Simulation summary

- ordered Hf$_{0.2}$Zr$_{0.8}$Se$_{2}$ (space group P$\bar{3}$m1), +2% uniaxial strain along [11-20]: PBE0-1/3 theoretical min. direct gap 2.777 eV
- CaCdOSe (space group P6$_{3}$mc): DD-RSH-CAM theoretical min. direct gap 2.751 eV
- BiGaO$_{3}$ (space group Cm), -1% biaxial strain in the (001) plane: revM06 theoretical min. direct gap 5.945 eV
- LaLuO$_{3}$ (space group P3m1): HSE06@PBE theoretical min. direct gap 6.297 eV [measured: LaLuO3 (Pnma): optical gap 5.6 eV (at an unstated temperature, on a single crystal)]
- macedonite (PbTiO$_{3}$), +2% biaxial strain in the (100) plane: r²SCAN theoretical min. direct gap 3.241 eV
- CaCu$_{2}$SiS$_{4}$ (space group I$\bar{4}$2m): HISS theoretical min. direct gap 3.651 eV
- Cs$_{2}$NaTa$_{3}$O$_{9}$ (space group P$\bar{3}$m1): PBEsol theoretical min. direct gap 1.994 eV
- NaLiAu$_{2}$F$_{8}$ (space group C2/m), +3.6% biaxial strain in the (001) plane, other dimensions held: evGW@r2SCAN theoretical min. direct gap 8.215 eV
- Cs2SrPb2Se4 (space group C2/m): PBEsol theoretical min. direct gap 1.111 eV
- NaSnCl$_{3}$ (space group Cmc2$_{1}$), on the lattice of NaSnBr3: r²SCAN theoretical min. direct gap 3.144 eV
- B5Bi2As2Sb (space group R3m): B1WC theoretical min. direct gap 1.276 eV
- delafossite CuInO2 (space group R-3m), -0.75% uniaxial strain along [11-20]: TASK theoretical min. direct gap 1.604 eV
- Pb3SnSe4 (space group R-3m): HSE06 theoretical min. direct gap 0.323 eV
- GeScSbSe (space group P3m1): B3PW91 theoretical min. direct gap 1.905 eV
- half-Heusler TiPtGe (space group F$\bar{4}$3m): revPBE0 theoretical min. direct gap 3.262 eV
- SnGe$_{2}$S$_{5}$Te (space group P1): HISS+SOC theoretical min. direct gap 1.299 eV
- AgBSe$_{2}$ (space group I$\bar{4}$2d): PBEsol+D3(BJ) theoretical min. direct gap 1.507 eV
- GaAl$_{3}$SbAs$_{3}$ (space group R3m): SCAN+rVV10 theoretical min. direct gap 0.981 eV
- CsBaF$_{3}$ (space group R3c): LDA theoretical min. direct gap 5.472 eV
- MgCdZn$_{3}$S$_{5}$ (space group R3m), +2% biaxial strain in the (0001) plane: Hartree-Fock theoretical min. direct gap 9.449 eV
- CsLiWO4 (space group I-4): HSE06 theoretical min. direct gap 6.233 eV
- Rb$_{4}$AgH$_{5}$ (space group R$\bar{3}$m), on the lattice of Rb4KH5: r²SCAN theoretical min. direct gap 1.716 eV
- In$_{2}$AlP$_{2}$As (space group I$\bar{4}$m2), at 3 GPa: SG4 theoretical min. direct gap 1.129 eV
- Li$_{3}$SbS$_{4}$ (space group I$\bar{4}$2m): B1WC theoretical min. direct gap 3.352 eV